{"compound": "cubic V4GaS8", "method": "r²SCANh", "atomic volume [Å3/atom]": 18.2, "experiment": "volume 17.34 Å³/atom (diffraction)"}
{"compound": "B1 CsF", "method": "HSEsol", "atomic volume [Å3/atom]": 26.3, "experiment": "volume 27.11 Å³/atom (diffraction)"}
{"compound": "ZnCs2Ge3S8", "space_group": "P2_1/c", "method": "HSEsol", "remark": "it relaxed far from the starting structure", "atomic volume [Å3/atom]": 28.0, "experiment": "volume 27.55 Å³/atom (293 K, diffraction)"}
{"compound": "SnP2S6", "space_group": "R3", "method": "HSE06+D3", "atomic volume [Å3/atom]": 21.5}
{"compound": "lawsonite (CaAl2Si2O7(OH)2·H2O)", "space_group": "Cmcm", "method": "SCAN", "atomic volume [Å3/atom]": 8.8, "experiment": "volume 8.88 Å³/atom (295 K, diffraction)"}
{"compound": "YAuGe (yttrium gold germanide)", "space_group": "P6_3mc", "method": "MS2", "atomic volume [Å3/atom]": 20.4, "experiment": "volume 20.52 Å³/atom (diffraction)"}
{"compound": "CsYCdSe3 (cesium yttrium cadmium selenide)", "space_group": "Cmcm", "method": "DFT (PBEsol)", "atomic volume [Å3/atom]": 30.6, "experiment": "volume 30.91 Å³/atom (153 K, diffraction)"}
{"compound": "Tl3VS4", "space_group": "I-43m", "method": "HSEsol", "atomic volume [Å3/atom]": 26.1, "experiment": "volume 26.41 Å³/atom (diffraction)"}
{"compound": "beta-SrCN2", "space_group": "R-3m", "method": "HSE06+D3", "atomic volume [Å3/atom]": 16.8, "experiment": "volume 17.12 Å³/atom (293 K, diffraction)"}
{"compound": "Cr23C6", "space_group": "Fm-3m", "method": "MACE-MPA-0 (a learned potential that was trained on PBE), at its own relaxed structure and not DFT's", "atomic volume [Å3/atom]": 10.1, "experiment": "volume 10.41 Å³/atom (diffraction)"}
{"compound": "BeAl6O10", "space_group": "P21/c", "method": "r²SCAN+rVV10", "atomic volume [Å3/atom]": 8.6}
{"compound": "FeB-type HfSi", "space_group": "Pnma", "method": "AM05", "atomic volume [Å3/atom]": 16.6, "experiment": "volume 16.97 Å³/atom (diffraction)"}
{"compound": "CaPtO3", "space_group": "Cmcm", "method": "r²SCANh", "atomic volume [Å3/atom]": 11.3, "experiment": "volume 11.40 Å³/atom (diffraction)"}
{"compound": "bcc V", "method": "vdW-DF-cx", "atomic volume [Å3/atom]": 13.0, "experiment": "volume 13.86 Å³/atom (diffraction)"}
{"compound": "ScCl3", "space_group": "R-3", "method": "MS2", "atomic volume [Å3/atom]": 28.1, "experiment": "volume 26.11 Å³/atom (293 K, diffraction)"}
{"compound": "ReSi (rhenium silicide)", "space_group": "P2_13", "method": "vdW-DF2", "atomic volume [Å3/atom]": 14.8, "experiment": "volume 13.61 Å³/atom (diffraction)"}
{"compound": "BeSO4", "space_group": "I-4", "method": "r2SCAN meta-GGA", "atomic volume [Å3/atom]": 11.6, "experiment": "volume 11.59 Å³/atom (diffraction)"}
{"compound": "BaMn2P2 (barium manganese phosphide)", "space_group": "I4/mmm", "method": "PBE+U", "atomic volume [Å3/atom]": 23.0, "experiment": "volume 21.29 Å³/atom (diffraction)"}
{"compound": "cubic spinel Cr2CdO4", "method": "r²SCAN+D3", "atomic volume [Å3/atom]": 11.3, "experiment": "volume 11.34 Å³/atom (diffraction)"}
{"compound": "CaZn2N2 (calcium zinc nitride)", "space_group": "P-3m1", "method": "DFT (PBE)", "atomic volume [Å3/atom]": 12.6}
{"compound": "NiNb2O6", "space_group": "Pbcn", "method": "vdW-DF2", "atomic volume [Å3/atom]": 12.0, "experiment": "volume 11.16 Å³/atom (diffraction)"}
{"compound": "filled skutterudite Os4EuSb12", "method": "DFT (PBEsol)", "atomic volume [Å3/atom]": 23.7}
{"compound": "InSb2Se4Br", "space_group": "C2/m", "method": "rev-vdW-DF2", "atomic volume [Å3/atom]": 27.7, "experiment": "volume 27.35 Å³/atom (293 K, diffraction)"}
{"compound": "AuSe (gold selenide)", "space_group": "C2/m", "method": "LAK", "atomic volume [Å3/atom]": 27.3, "experiment": "volume 23.02 Å³/atom (diffraction)"}
{"compound": "VMoO5", "space_group": "P4/n", "method": "revPBE", "atomic volume [Å3/atom]": 17.8, "experiment": "volume 13.30 Å³/atom (diffraction)"}
{"compound": "Rb3Ti3O(PO4)3(P2O7)", "space_group": "Pca21", "method": "r²SCAN+D3", "atomic volume [Å3/atom]": 13.7}
{"compound": "half-Heusler MnNiSb", "space_group": "F-43m", "method": "r²SCAN+D3", "atomic volume [Å3/atom]": 16.8, "experiment": "volume 17.23 Å³/atom (diffraction)"}
{"compound": "intermetallic TaPt3", "space_group": "P2_1/m", "method": "r2SCAN meta-GGA", "atomic volume [Å3/atom]": 15.6, "experiment": "volume 15.35 Å³/atom (diffraction)"}
{"compound": "cubic ZrBaO3", "space_group": "Pm-3m", "method": "SCAN", "atomic volume [Å3/atom]": 14.8, "experiment": "volume 14.73 Å³/atom (diffraction)"}
{"compound": "C14 Fe2Sc", "space_group": "P6_3/mmc", "method": "r2SCAN meta-GGA", "atomic volume [Å3/atom]": 14.6, "experiment": "Fe2Sc (Fd-3m): volume 14.53 Å³/atom (diffraction)"}
{"compound": "GaTb4SbS9", "space_group": "Aea2", "method": "AM05", "atomic volume [Å3/atom]": 21.4, "experiment": "volume 21.94 Å³/atom (293 K, diffraction)"}
{"compound": "beta-MnS", "space_group": "F-43m", "method": "vdW-DF3-opt2", "atomic volume [Å3/atom]": 19.9, "experiment": "volume 21.95 Å³/atom (diffraction)"}